According to r2SCAN+D3(BJ)-ATM, indium vanadate-III has a volume of 13.4 Å³ per atom. Experiment gives InVO4 (Cmcm) a volume of 13.53 Å³/atom (diffraction).